| Compound | Space group | Case | Functional | Result | measured |
|---|---|---|---|---|---|
| AsCaLi | P4/nmm | - | r2SCAN | calculated smallest direct gap 1.747 eV | - |
| RhV | Cmmm | uniaxially strained by +0.8% along [001] | LDA | volume 13 Å³/atom | unstrained RhV (P4/mmm): volume = 13.58 Å³/atom (diffraction) |
| Ba3Sc4O9 | R-3m | - | r2SCAN | hole mass (harmonic mean over directions) 1.248 m_e | - |
| β-molybdenum monoboride | Cmcm | (100) in-plane biaxial strain of +2.4% | PBEsol | density of states within about 0.2 eV of the Fermi level 0.468 states/eV per atom; mean Fermi velocity 5.786 10⁵ m/s; energy relative to the unstrained cell 21.95 meV/atom; mean in-plane stress, positive in tension 13.91 GPa | - |
| AgCl₆Ta | R3̄ | external pressure of 0.5 GPa | r2SCAN | lowest optical phonon at the zone centre (negative if imaginary) 49.85 cm⁻¹ | - |
| NbS₅V | P2₁/m | - | PET-MAD-S 1.6+D3(BJ) (machine-learned potential) | bulk modulus 33 GPa | - |
| BeZn2STe2 | P63mc | - | PBEsol+D3(BJ) | volume 22 Å³/atom | - |
| KPo₂Rb₃ | P4̄m2 | - | r2SCAN | static dielectric constant 6 | - |
| AgAuNi₁₀ | C2/m | - | PET-OMat-S (machine-learned potential) | formation energy 0.1 eV/atom | - |
| NiO₂Pd | R3̄m | (0001) in-plane biaxial strain of +0.5% | r2SCAN+SOC | volume 11 Å³/atom | - |
| Mg2Hg2Zn3Te7 | R3m | - | PBEsol | formation energy -0.4 eV/atom | - |
| Al₂In₃P₄Sb | Imm2 | - | HLE16 | hole mass (harmonic mean over directions) 0.456 m_e | - |